First-principles data

SrCdF4 (No. 166), (11-20) surface, 4.0 Å slab / DFT (LDA) / valence band maximum below the vacuum level 7.2 eV
Al4P3As (No. 160), selenium-on-arsenic substitution (Se_As), substituted fraction x = 1/4 / PBE+D3 (remark: doubtful) / total spin moment per cell 0.333 μB / largest local magnetic moment (spin contribution) 0.043 μB
GeSb2S2Te2 (No. 160), nanosheet, 1-layer / rev-vdW-DF2 (remark: doubtful) / valence band maximum below the vacuum level 5.3 eV
Li2CdZnP2 (R3m), (11-20) surface, 8.4 Å film / DFT-PBE / E_surf 0.5 J m-2
rock-salt CsCl (Fm-3m) / PET-OMat-S (machine-learned potential) / atomic volume 44 Å^3/atom [expt.: volume 43.24 Å³/atom (diffraction)]
SrNbO3 (No. 127) / DFT (LDA) / length of lattice vector a 5.605 Å / lattice constant c 4.011 Å / density ρ 6.024 g/cm^3 / mean nearest-neighbour (NN) spacing 2.128 Å / mean interatomic distance between strontium and its 12 nearest neighbouring atoms 2.818 Å
SiGeO4 (No. 113) / HSE06@PBE / calculated min. direct gap 4.552 eV
tungsten sulfoselenide (No. 12), nanosheet, number of layers: 3 / PBE+D3(BJ) / energy of cleavage 0.6 J m-2
ScInAlGaO6 (No. 146) / MACE-MPA-0 (machine-learned potential) / K_0 183 GPa
GaAlNP (R3m), (11-20) surface, 3.5 Å film / PBE+D3(BJ) / valence band maximum below the vacuum level 5.7 eV
HfSn3Se2S6, nanosheet / DFT-PBE / CBM depth below vacuum 5.9 eV
PdAu3, slab cut parallel to the (111) plane, t ≈ 9 Å, outermost Au atoms replaced with Fe / DFT-PBEsol / magnetic moment per atom 1.2 μB per atom
Al2Cu (No. 63), neutral aluminum vacancy (V_Al) (next to 6 Al and 6 Cu), 36-atom simulation cell / DFT-r2SCAN / mean density of states in a window of roughly ±0.4 eV centred on E_F 0.326 states/eV per atom
rocksalt tin antimonide, arsenic-on-tin substitution (As_Sn), substituted fraction x = 1/16 / DFT-r2SCAN / substitutional energy 0.3 eV
Ag3AsS4 (P-43m), Ge substituting for As, 1 in 4 / DFT-r2SCAN / length of lattice vector a 5.657 Å / average of the 4 shortest interatomic distances from the doping site 2.231 Å / ΔV/V (per-atom volumes) -0.408 %
B2 HfRu, (110) surface, 9.1 Å slab / DFT (LDA) / calculated bandgap 0.0 eV